First-principles data

When Cd₅S₄Se (I4/m, tetragonal) (uniaxial strain ∥ [001]: -2%) is calculated with HSE, the computed smallest direct gap is 1.402 eV and the median energy of the optical transitions is 5.411 eV.
When Bi₂NaS₃F (P2₁/m, monoclinic) is calculated with GGA-PBEsol, the mean electron effective mass is 0.30 m_e.
We ran MACE-MPA-0 (machine-learned potential) on LiAu₆V (P4/mmm, tetragonal) and found that its elastic Debye temperature is 178.1 K.
We ran LAK on InRh₂Mn (P4/mmm, tetragonal) ((001) in-plane biaxial strain of +2%, no out-of-plane cell relaxation) and found that its net magnetic moment is 1.18 μB/atom.
We ran HISS on IrSr₆O (P3̄1m, trigonal) (+1.6% strain along [0001], no Poisson relaxation) and found that its density of states within about 0.2 eV of the Fermi level is 0.572 states/eV per atom, its energy relative to the unstrained cell is 2.117 meV/atom and its uniaxial stress, positive in tension is 0.994 GPa.
We ran LDA on carbon dioxide (Pbcn, orthorhombic) (pressure: 4.5 GPa) (remark: doubtful: the pseudopotential, basis or grid may have caused an error) and found that its mean electron effective mass is 2.11 m_e.
We ran LDA on Cu₂NiCo (P6̄m2, hexagonal) and found that its net magnetic moment is 0.43 μB/atom.
When Pt₅ScSb (P4/mmm, tetragonal) (uniaxial strain ∥ [100]: +2.4%) is calculated with GGA-PBEsol, the density of states within about 0.2 eV of the Fermi level is 0.157 states/eV per atom, the energy relative to the unstrained cell is 5.021 meV/atom and the uniaxial stress, positive in tension is 4.029 GPa.
When CoRuV₆ (Pm3̄, cubic) is calculated with PET-OMat-S (machine-learned potential) (remark: without LO-TO splitting), the highest zone-center phonon frequency is 349 cm-1.
We ran r²SCAN on B₆NP₅ (Pmm2, orthorhombic) ((001) plane strained biaxially by +3%) and found that its volume is 11.2 Å³/atom.
When PdPtBa₄ (C2/m, monoclinic) is calculated with r²SCAN, the volume is 46.4 Å³/atom.
When C38-type manganese aluminum germanide (uniaxial strain ∥ [100]: +1%) is calculated with GGA-PBEsol, the net magnetic moment is 0.59 μB/atom. Measurements on unstrained MnAlGe (Cu2Sb type, P4/nmm) find a saturation moment per atom of 0.567 μB.
When 2H-CuAlO2 (P63/mmc) (+1.5% biaxial strain in the (10-10) plane) is calculated with rigid-ion Morse (force field), the energy relative to the unstrained cell is 7.038 meV/atom and the mean in-plane stress, positive in tension is 7.358 GPa.
We ran LDA on CdLiKSe₂ (C2/m, monoclinic) and found that its mean electron effective mass is 0.19 m_e.
We ran GGA-PBEsol on Zn₄Ru₄MgLi₃ (Cm, monoclinic) and found that its density of states within about 0.4 eV of the Fermi level is 0.501 states/eV per atom, its shear modulus (Hill average) is 38.27 GPa, its Young's modulus (Hill average) is 104.2 GPa, its Poisson's ratio (Hill average) is 0.361, its longitudinal speed of sound in a polycrystal is 4.874 km/s and its transverse speed of sound in a polycrystal is 2.273 km/s.
We ran GFN1-xTB (tight binding) on lonsdaleite elemental silicon and found that its lowest optical phonon at the zone centre (negative if imaginary) is 90.33 cm⁻¹.
When Ca2RhZnO6 (C2/m) (at 2.5 GPa) is calculated with PBEsol+DMFT, the largest lasting moment of a d shell in the paramagnet is 1.661 μB and the largest instantaneous moment of a d shell is 2.150 μB.
We ran LDA on CaGe2S3 (I4/mmm) (on the lattice of CaSn2S3) and found that its mean electron effective mass is 0.18 m_e.
When MnPt2Pd8 (C2/m) (spins alternating (110) planes) is calculated with GGA-PBEsol, the volume is 14.5 Å³/atom.
When NbCoCu4 (F-43m) (+1.5% biaxial strain in the (001) plane) is calculated with HSEsol, the volume is 12.2 Å³/atom.
We ran r2SCAN+rVV10 on CdGa₂Ni₆ (C2/m, monoclinic) (remark: doubtful: it includes the strain energy of another functional's geometry) and found that its formation energy is -0.07 eV/atom.
When BaLi2GeS4 (I-42m) is calculated with PET-OMAD-S (machine-learned potential), the volume is 21.9 Å³/atom.
We ran GGA-PBEsol on Bi2O2Se (I4/mmm) (+1.5% uniaxial strain along [100]) (remark: doubtful: the gap is so narrow that the bands may be inverted) and found that its hole mass (harmonic mean over directions) is 0.463 m_e. In experiments on unstrained Bi2O2Se (I4/mmm), the hole mass is 2.41 m_e (single crystal, longitudinal, ARPES).
We ran r²SCAN on PdBa₂S (R3̄m, rhombohedral) and found that its volume is 33.8 Å³/atom.